DFT results

## Zn$_{4}$MgCdO$_{6}$ (space group R3, rhombohedral)
HSE06@PBE results
calculated band gap E$_{g}$: 2.61 eV

## KGaF4 (space group I-4m2)
r²SCAN results
unit-cell parameter a: 7.358 Å
unit-cell edge length c: 3.457 Å

## GaInN$_{2}$ (space group Cm, monoclinic), point defect Fe$_{\mathrm{Ga}}$ (site 1 of 3), 1/9 substitution
PBE results
unit-cell parameter a: 12.59 Å
length of lattice vector b: 3.393 Å
unit-cell edge length c: 8.054 Å
mean distance between the dopant and its 4 nearest neighbours: 1.990 Å
change in average atomic volume: 0.130 %

## RuBiO$_{3}$ (space group R3c, rhombohedral), point defect Cd$_{\mathrm{Bi}}$, 1/6 substitution
SevenNet-l3i5 (machine-learned potential) results
substitution energy: -0.01 eV

## SnGeSeTe (space group Pm, monoclinic)
LDA results
enthalpy of formation: -0.18 eV per atom

## TiHfSbP (space group P6$_{3}$mc, hexagonal)
PBE results
unit-cell parameter a: 3.729 Å
unit-cell edge length c: 12.91 Å
crystal density: 8.097 g/cm³
average nearest-neighbor distance: 2.585 Å
minimum atomic pair distance r$_{min}$: 2.470 Å

## LuH2, (111) film, about 14 Å thick, with I for the outermost H
PBEsol results
calculated band gap E$_{g}$: 0.00 eV

## In3Al3SbP2As3 (space group P31m)
PBEsol results
harmonic mean of the directional hole effective masses: 0.160 m_e
G$_{Hill}$: 31.40 GPa
E$_{Hill}$: 81.01 GPa
highest phonon frequency at q = 0 for the cell used in the calculation: 393.2 cm^-1
formation energy referenced to the P3m1 phases of InAlPAs and InAlSbAs: -9.097 meV per atom
Voigt-Reuss-Hill Poisson ratio ν$_{VRH}$: 0.290

## 2H-CoAgO$_{2}$, (11-20) slab, d$_{slab}$ = 4.3 Å
PBE results
average nearest-neighbor distance: 1.905 Å
slab thickness between the outermost nuclei: 2.854 Å
minimum atomic pair distance r$_{min}$: 1.822 Å

## In3Ga2Al2As7 (space group R3m)
MACE-MPA-0 (machine-learned potential) results
bulk modulus: 58 GPa

## AlTi$_{2}$YN$_{4}$ (space group P-42m, tetragonal)
r²SCAN results
remark: doubtful: it includes the strain energy of another functional's geometry
enthalpy of formation: -1.45 eV per atom

## cubic BAs
PET-OMat-S+D3(BJ) (machine-learned potential) results
enthalpy of formation: -0.02 eV per atom

## KSbS$_{2}$ (space group C2/c, monoclinic)
PBE results
V/N: 31.1 Å³/atom

## bixbyite In2O3 (space group Ia-3), Ga substituting for In (site 2 of 2), 1 in 16
PBEsol results
unit-cell parameter a: 10.12 Å
mean distance between the dopant and its 6 nearest neighbours: 2.040 Å
change in average atomic volume: -1.599 %

## CuMgP (space group Pnma, orthorhombic)
r²SCAN results
unit-cell parameter a: 6.484 Å
length of lattice vector b: 3.818 Å
unit-cell edge length c: 7.091 Å
measured: a = 6.532, b = 3.835, c = 7.17 Å (X-ray diffraction, on the paper's own axes)

## ZnHgSeTe (space group R3m, rhombohedral)
Stillinger-Weber (force field) results
second-order elastic constant C$_{44}$: 20.18 GPa
Voigt-Reuss-Hill Poisson ratio ν$_{VRH}$: 0.328
v$_{L}$ (polycrystal): 3.413 km s⁻¹
isotropic aggregate V$_{S}$: 1.726 km s⁻¹
Debye temperature derived from elastic moduli: 189.2 K

## SrBaF$_{4}$ (space group R-3m, rhombohedral), point defect K$_{\mathrm{Ba}}$, 1/4 substitution
optB88-vdW results
largest on-site spin moment: 0.135 μB

## NbTaAl$_{2}$Pb$_{4}$O$_{12}$ (space group I4/mmm, tetragonal)
PBEsol results
enthalpy of formation: -2.25 eV per atom

## YAlO3 (space group R-3c), (11-20) surface, 5.3 Å film
PBE results
IP: 6.23 eV

## TiIrSi2 (space group Pmc21), neutral Ir vacancy, 32-atom cell
PBEsol results
average DOS within approximately ±0.4 eV of the Fermi level: 0.560 states/eV per atom

## Sn$_{3}$SiGe$_{2}$ (space group Imm2, orthorhombic)
PET-OMAD-S (machine-learned potential) results
v$_{L}$ (polycrystal): 3.917 km s⁻¹
isotropic aggregate V$_{S}$: 2.022 km s⁻¹
Debye temperature derived from elastic moduli: 222.3 K

## Al$_{2}$YSi$_{2}$ (space group P-3m1, trigonal), (11-20) slab, d$_{slab}$ = 8.4 Å
PBEsol results
surface formation energy: 1.25 J/m²

## Ga3AlN2P2 (space group Cm)
r²SCAN+D3(BJ) results
remark: doubtful: it includes the strain energy of another functional's geometry
enthalpy of formation: -0.52 eV per atom

## Al$_{7}$As$_{4}$Sb$_{3}$ (space group R3m, rhombohedral), neutral point defect V$_{\mathrm{Al}}$ (site 2 of 7), relative to the pure elements, supercell of 42 atoms
PBEsol results
defect formation energy: 2.05 eV

## thenardite (Na$_{2}$SO$_{4}$), (0 1 0) slab, d$_{slab}$ = 7.3 Å
HSE03 results
IP: 7.46 eV

## NbTa$_{2}$Ge$_{6}$ (space group C222, orthorhombic), (0 0 1) slab, d$_{slab}$ = 20.4 Å
PBE results
vacuum work function: 4.37 eV

## SnSi$_{4}$C$_{3}$Ge$_{2}$ (space group P3m1, trigonal), neutral point defect Si$_{\mathrm{Ge}}$ (3-fold site), relative to the pure elements, supercell of 30 atoms
optB88-vdW results
remark: doubtful: it includes the strain energy of another functional's geometry
defect formation energy: -0.34 eV

## Fe4Ni (space group I4/m), (110) surface, 9.0 Å film
PBE results
vacuum work function: 4.03 eV

## Ni$_{2}$Fe$_{3}$ (space group Immm, orthorhombic), (0 0 1) slab, d$_{slab}$ = 13.3 Å
vdW-DF-cx results
remark: doubtful: it includes the strain energy of another functional's geometry
surface formation energy: 3.08 J/m²

## Na2La2Sb2O (space group Imm2), (100) surface, 7.0 Å film
PBE results
surface formation energy: 0.58 J/m²

## FeCo, (010)-cut slab, t$_{film}$ ≈ 10 Å, surface ∥ parent {110}_cubic, outermost Fe → W
PBE results
average DOS within approximately ±0.2 eV of the Fermi level: 1.202 states/eV per atom
spin polarization near the Fermi level: -47.58 %
largest on-site spin moment: 2.711 μB

## hexagonal CdTe, (10-10) slab, d$_{slab}$ = 4.0 Å
RPBE+D3 results
calculated E$_{g}$ (direct): 1.835 eV
measured: CdTe (P63mc): band gap 1.47 eV (film, UV-Vis absorption)